Compound	Space group	Method	Result	experiment
PdClF	Pc	HSE06 hybrid DFT	theoretical smallest direct band-gap energy E_g,dir 2.58 eV	-
Mo3RbO8	P-3m1	HSE06 hybrid DFT	theoretical smallest direct band-gap energy E_g,dir 2.26 eV; ρ 3.71 g cm⁻³	-
CsK2Ag3P2	R-3m	HSE06 hybrid DFT	theoretical smallest direct band-gap energy E_g,dir 1.61 eV	-
Cs3Sb7	P6_3mc	HSE06 hybrid DFT	theoretical smallest direct band-gap energy E_g,dir 1.75 eV	-
Au2CuKS2	C2/m	HSE06 hybrid DFT	theoretical smallest direct band-gap energy E_g,dir 2.47 eV	-
NbLi4Se2Cl3	R3m	vdW-DF-cx	theoretical smallest direct band-gap energy E_g,dir 1.33 eV	-
In3BrCl2	Cmcm	HSE06 hybrid DFT	theoretical smallest direct band-gap energy E_g,dir 1.62 eV	-
rhombohedral chromic sulfide	R-3	HSE06 hybrid DFT	theoretical smallest direct band-gap energy E_g,dir 1.39 eV	band gap 0.98 eV (powder, UV-Vis absorption)
UCa2F7	Immm	r2SCAN meta-GGA	theoretical smallest direct band-gap energy E_g,dir 1.38 eV	-
AuTeBr7	P-1	HSE06 hybrid DFT	theoretical smallest direct band-gap energy E_g,dir 2.23 eV	-
Ba2NBr	R-3m	HSE06 hybrid DFT	theoretical smallest direct band-gap energy E_g,dir 1.96 eV; ρ 5.23 g cm⁻³	-
rubidium iron tetrafluoride	P4/mbm	r2SCAN+U	theoretical smallest direct band-gap energy E_g,dir 3.61 eV	-
BeLiAsO3	P-1	HSE06 hybrid DFT	theoretical smallest direct band-gap energy E_g,dir 5.77 eV; ρ 3.08 g cm⁻³; decomposition energy (negative if stable) 22 meV atom⁻¹	-
Be2LiRbCl6	P1	DFT (PBE)	theoretical smallest direct band-gap energy E_g,dir 5.83 eV	-
BeLiKF4	P6_3	r2SCAN meta-GGA	theoretical smallest direct band-gap energy E_g,dir 7.88 eV	-
indium orthovanadate-V	-	HSE06 hybrid DFT	theoretical smallest direct band-gap energy E_g,dir 3.04 eV	-
VLiSiO5	P2_1/m	HSE06 hybrid DFT	theoretical smallest direct band-gap energy E_g,dir 3.86 eV	-
SnCrF6	I4/mmm	r2SCAN+U	theoretical smallest direct band-gap energy E_g,dir 0.74 eV	-
HgF2	P-6m2	HSE06 hybrid DFT	theoretical smallest direct band-gap energy E_g,dir 1.85 eV	-
Ti2HgN2Cl4	Pc	HSE06 hybrid DFT	theoretical smallest direct band-gap energy E_g,dir 1.58 eV	-
Sb2O5	Ima2	r2SCAN meta-GGA	theoretical smallest direct band-gap energy E_g,dir 2.13 eV	-
CoEu2Si2O7	P-42_1m	r2SCAN+U	theoretical smallest direct band-gap energy E_g,dir 0.21 eV	-
KIOF4	P4/n	HSE06 hybrid DFT	theoretical smallest direct band-gap energy E_g,dir 7.03 eV	-
cuprite red copper oxide	-	r2SCAN+rVV10	theoretical smallest direct band-gap energy E_g,dir 0.81 eV	band gap 2.17 eV (cuprite)